Measurements on As2O3 (P21/c) find a density of 4020 kg/m³ (monoclinic (claudetite II)) and a bulk modulus of 15.4 GPa (fitted together with its high-pressure forms, by compression). Measurements on As2O3 (amorphous) find a shear modulus of 4.5 GPa, a Young's modulus of 11.9 GPa and a Poisson's ratio of 0.32. claudetite II (diarsenic trioxide) was studied in r²SCAN+rVV10, where its G-modulus equals 14.0 GPa, its Young's modulus (Y) equals 34.4 GPa, its ν equals 0.23, its crystal density equals 4.11 g/cm^3, its bulk modulus equals 18.4 GPa and its universal elastic anisotropy index equals 1.4.